Calculated properties

When GaBP$_{2}$ (P3m1) (at p = 1.5 GPa) is calculated with PET-MAD-S 1.6 (machine-learned potential), the mean atomic volume is 15.5 Å^3/atom.
When Ba (Fm-3m) is calculated with r²SCAN, the mean atomic volume is 67.5 Å^3/atom. When Ba (Im-3m) is measured, the volume is 62.50 Å³/atom (5 K, diffraction).